First-principles data

In experiments on AlAs (F-43m), the shear modulus is 42.4 GPa and the Young's modulus is 116 GPa. GFN1-xTB (tight binding) gives wurtzite AlAs (P6$_{3}$mc) a G$_{H}$ of 27.43 GPa, an E$_{VRH}$ of 72.43 GPa, a C11 of 106.2 GPa, a C12 of 54.30 GPa, a C13 of 37.62 GPa and a C33 of 134.2 GPa.
PET-OMAD-S (machine-learned potential) predicts that NbMo$_{3}$ (P4/mmm) has a G$_{H}$ of 81.29 GPa, an E$_{VRH}$ of 218.2 GPa, a C11 of 388.6 GPa, a C12 of 151.8 GPa, a C13 of 152.5 GPa and a C33 of 382.8 GPa.
PET-MAD-S 1.6 (machine-learned potential) gives HfTiBC (Pc) (2 + 2 superlattice) (remark: doubtful: it relaxed to a cell whose proportions differ from the given one's by over 8%) a G$_{H}$ of 150.0 GPa and an E$_{VRH}$ of 359.4 GPa.
PET-MAD-S 1.6 (machine-learned potential) gives ordered In$_{0.5}$Al$_{0.5}$As$_{0.25}$P$_{0.25}$Sb$_{0.5}$ (Pmm2) (superlattice with 1/1 periodicity) a G$_{H}$ of 26.97 GPa and an E$_{VRH}$ of 69.68 GPa.
PET-MAD-S 1.6 (machine-learned potential) gives ordered Sn$_{0.75}$Si$_{0.125}$Ge$_{0.125}$ (P-4m2) (superlattice with 1/1 periodicity) a G$_{H}$ of 21.83 GPa, an E$_{VRH}$ of 56.47 GPa, a C11 of 78.61 GPa, a C12 of 23.35 GPa, a C13 of 35.36 GPa and a C33 of 64.73 GPa.
DFT (LDA) gives TiSnO$_{4}$ (P-42$_{1}$m) (superlattice with 2/2 periodicity) a G$_{H}$ of 102.7 GPa, an E$_{VRH}$ of 266.4 GPa, a Hill-averaged Poisson ratio of 0.297, a polycrystalline longitudinal sound velocity of 7.804 km s⁻¹, a speed of sound (shear waves, polycrystal) of 4.192 km s⁻¹ and a Debye temperature (elastic) of 628.2 K.
MACE-MPA-0 (machine-learned potential) predicts that ordered AgAl$_{0.5}$In$_{0.5}$Te$_{2}$ (I-4) (superlattice with 1/1 periodicity) has a G$_{H}$ of 12.81 GPa, an E$_{VRH}$ of 34.49 GPa, a highest Γ-point phonon frequency of the simulation cell of 269.9 1/cm, a Hill-averaged Poisson ratio of 0.347, a polycrystalline longitudinal sound velocity of 3.178 km s⁻¹ and a speed of sound (shear waves, polycrystal) of 1.539 km s⁻¹.
PET-OMat-S (machine-learned potential) gives CoNiSi$_{2}$Ge$_{2}$ (P4mm) (superlattice with 1/1 periodicity) a G$_{H}$ of 38.38 GPa, an E$_{VRH}$ of 104.9 GPa and a highest Γ-point phonon frequency of the simulation cell of 327.8 1/cm.
PET-MAD-S 1.6 (machine-learned potential) gives ordered InP$_{0.5}$Sb$_{0.5}$ (P-4m2) a G$_{H}$ of 24.39 GPa, an E$_{VRH}$ of 63.36 GPa, a C11 of 90.88 GPa, a C12 of 25.06 GPa, a C13 of 41.41 GPa and a C33 of 74.95 GPa.
SevenNet-l3i5 (machine-learned potential) gives Co6NiPd (Pmm2) (1 + 1 superlattice) a G$_{H}$ of 74.13 GPa, an E$_{VRH}$ of 196.4 GPa, a Hill-averaged Poisson ratio of 0.325, a polycrystalline longitudinal sound velocity of 5.526 km s⁻¹, a speed of sound (shear waves, polycrystal) of 2.816 km s⁻¹ and a Debye temperature (elastic) of 416.0 K.
PET-OMat-S (machine-learned potential) predicts that Ta$_{2}$Nb$_{2}$CN$_{2}$ (Pmm2) (superlattice with 2/2 periodicity) has a G$_{H}$ of 158.2 GPa and an E$_{VRH}$ of 398.7 GPa.
SevenNet-0 (machine-learned potential) gives TaVC (P3m1) a G$_{H}$ of 78.04 GPa, an E$_{VRH}$ of 207.2 GPa, a C11 of 322.0 GPa, a C12 of 136.3 GPa, a C13 of 139.0 GPa and a C33 of 327.9 GPa.
When GaP (F-43m) is measured, the shear modulus is 56.5 GPa, the Young's modulus is 140 GPa, the C11 is 141.2 GPa (cubic ZnS structure), the C12 is 63 GPa (293 K), the C44 is 70.5 GPa (cubic, single crystal) and the Poisson's ratio is 0.244 (isotropic average of measured elastic constants). WC predicts that zinc-blende GaP (F-43m) has a G$_{H}$ of 53.66 GPa, an E$_{VRH}$ of 132.9 GPa, a C11 of 135.1 GPa, a C12 of 59.27 GPa, a C44 of 67.73 GPa and a Hill-averaged Poisson ratio of 0.238.
MACE-MPA-0+D3(BJ) (machine-learned potential) gives MgZnCd2Se4 (Pc) (2 + 2 superlattice) a G$_{H}$ of 15.06 GPa and an E$_{VRH}$ of 41.01 GPa.
SevenNet-0 (machine-learned potential) gives Ta4NbVN6 (P-6) (1 + 1 superlattice) a G$_{H}$ of 68.85 GPa, an E$_{VRH}$ of 191.2 GPa, a C11 of 338.2 GPa, a C12 of 254.1 GPa, a C13 of 228.8 GPa and a C33 of 513.8 GPa.
PET-OMat-S (machine-learned potential) gives HfZrNbNiSi$_{4}$ (P1) (superlattice with 2/2 periodicity) a G$_{H}$ of 58.62 GPa, an E$_{VRH}$ of 155.0 GPa, a Hill-averaged Poisson ratio of 0.322, a polycrystalline longitudinal sound velocity of 5.632 km s⁻¹, a speed of sound (shear waves, polycrystal) of 2.886 km s⁻¹ and a Debye temperature (elastic) of 384.1 K.
MACE-MPA-0 (machine-learned potential) predicts that AgCuNiSn (Pm) (superlattice with 2/2 periodicity) has a G$_{H}$ of 26.79 GPa, an E$_{VRH}$ of 73.74 GPa and a highest Γ-point phonon frequency of the simulation cell of 186.6 1/cm.
DFT-PBEsol predicts that Cu$_{2}$ScGaO$_{4}$ (P-3m1) (superlattice with 1/1 periodicity) has a G$_{H}$ of 50.19 GPa, an E$_{VRH}$ of 135.8 GPa, a highest Γ-point phonon frequency of the simulation cell of 743.8 1/cm, a Hill-averaged Poisson ratio of 0.353, a polycrystalline longitudinal sound velocity of 6.401 km s⁻¹ and a speed of sound (shear waves, polycrystal) of 3.054 km s⁻¹.
PET-OMat-S (machine-learned potential) predicts that Pd2GeSi (Pmn21) has a G$_{H}$ of 45.15 GPa, an E$_{VRH}$ of 121.8 GPa and a highest Γ-point phonon frequency of the simulation cell of 347.7 1/cm.
EAM (force field) predicts that Pd$_{2}$Fe$_{2}$CoPtNi$_{2}$ (Pmmm) (superlattice with 1/1 periodicity) has a G$_{H}$ of 52.71 GPa and an E$_{VRH}$ of 143.3 GPa.
PET-OMat-S (machine-learned potential) predicts that HfTiCN (P3m1) has a G$_{H}$ of 128.4 GPa, an E$_{VRH}$ of 326.8 GPa, a C11 of 453.7 GPa, a C12 of 149.1 GPa, a C13 of 119.4 GPa and a C33 of 475.2 GPa.
PET-OMat-S (machine-learned potential) predicts that ordered LiAg$_{2}$Sn$_{0.5}$Ge$_{0.5}$ (P4/mmm) (superlattice with 1/1 periodicity) has a G$_{H}$ of 18.72 GPa, an E$_{VRH}$ of 51.08 GPa, a Hill-averaged Poisson ratio of 0.364, a polycrystalline longitudinal sound velocity of 3.424 km s⁻¹, a speed of sound (shear waves, polycrystal) of 1.582 km s⁻¹ and a Debye temperature (elastic) of 203.7 K.
PET-OMAD-S+D3(BJ) (machine-learned potential) gives Al2Ga2PAs2Sb (Amm2) (1 + 1 superlattice) a G$_{H}$ of 34.04 GPa, an E$_{VRH}$ of 87.55 GPa, a highest Γ-point phonon frequency of the simulation cell of 389.1 1/cm, a Hill-averaged Poisson ratio of 0.286, a hardness (Vickers, empirical estimate) of 5.140 GPa and a polycrystalline longitudinal sound velocity of 5.022 km s⁻¹.
PET-OMAD-S (machine-learned potential) predicts that Au$_{3}$CuSb$_{4}$ (P2/m) has a G$_{H}$ of 20.31 GPa, an E$_{VRH}$ of 56.77 GPa, a highest Γ-point phonon frequency of the simulation cell of 182.6 1/cm, a Hill-averaged Poisson ratio of 0.398, a polycrystalline longitudinal sound velocity of 3.337 km s⁻¹ and a speed of sound (shear waves, polycrystal) of 1.376 km s⁻¹.